Calculated properties

According to r2SCAN, wurtzite GaN has an elastic constant C33 of 400.8 GPa, an elastic constant C44 of 98.01 GPa, a Poisson's ratio (Hill average) of 0.257, a Vickers hardness (empirical estimate) of 17.26 GPa, a longitudinal speed of sound in a polycrystal of 7.560 km/s and a transverse speed of sound in a polycrystal of 4.324 km/s. Measurements on it find a C33 of 379 GPa (wurtzite), a C44 of 105 GPa (298 K), a Poisson's ratio of 0.183 (298 K), a Knoop hardness of 10.8 GPa (wurtzite, 300 K), a longitudinal speed of sound of 7.8 km/s (from the single-crystal elastic constants) and a transverse speed of sound of 4.444 km/s (single crystal, average of measured single-crystal elastic constants).
According to r2SCAN, Ga3Al3PAs5 in P3m1 has an elastic constant C33 of 158.0 GPa, an elastic constant C44 of 41.63 GPa, a Poisson's ratio (Hill average) of 0.248, a Vickers hardness (empirical estimate) of 7.121 GPa, a longitudinal speed of sound in a polycrystal of 5.735 km/s and a transverse speed of sound in a polycrystal of 3.321 km/s.
At the r2SCAN level, Cu2InGaO4 in P-3m1 shows an elastic constant C33 of 426.5 GPa, an elastic constant C44 of 22.72 GPa, a Poisson's ratio (Hill average) of 0.363, a longitudinal speed of sound in a polycrystal of 5.831 km/s, a transverse speed of sound in a polycrystal of 2.700 km/s and an elastic Debye temperature of 391.9 K.
According to PBEsol, Ca4Bi2O in I4/mmm has an elastic constant C33 of 86.39 GPa, an elastic constant C44 of 24.49 GPa, a Poisson's ratio (Hill average) of 0.236, a longitudinal speed of sound in a polycrystal of 4.091 km/s, a transverse speed of sound in a polycrystal of 2.404 km/s and an elastic Debye temperature of 268.2 K.
According to PBE, ordered Al0.5In0.5N in P4/nmm has an elastic constant C33 of 256.6 GPa, an elastic constant C44 of 85.15 GPa, a Poisson's ratio (Hill average) of 0.279, a longitudinal speed of sound in a polycrystal of 6.856 km/s, a transverse speed of sound in a polycrystal of 3.796 km/s and an elastic Debye temperature of 566.4 K.
According to r2SCAN, ordered Ga0.5Al1.5O3 in R3 has an elastic constant C33 of 465.7 GPa, an elastic constant C44 of 129.3 GPa, a Poisson's ratio (Hill average) of 0.256, a longitudinal speed of sound in a polycrystal of 9.766 km/s, a transverse speed of sound in a polycrystal of 5.593 km/s and an elastic Debye temperature of 897.0 K.
At the PBEsol level, intermetallic WTa3 in P4/mmm shows an elastic constant C33 of 326.3 GPa, an elastic constant C44 of 72.01 GPa, a Poisson's ratio (Hill average) of 0.358, a longitudinal speed of sound in a polycrystal of 4.328 km/s, a transverse speed of sound in a polycrystal of 2.037 km/s and an elastic Debye temperature of 265.2 K.
According to PBEsol, intermetallic Ru5Pt3 in P-6m2 has an elastic constant C33 of 521.4 GPa, an elastic constant C44 of 50.42 GPa, a Poisson's ratio (Hill average) of 0.351, a longitudinal speed of sound in a polycrystal of 5.329 km/s, a transverse speed of sound in a polycrystal of 2.552 km/s and an elastic Debye temperature of 354.6 K.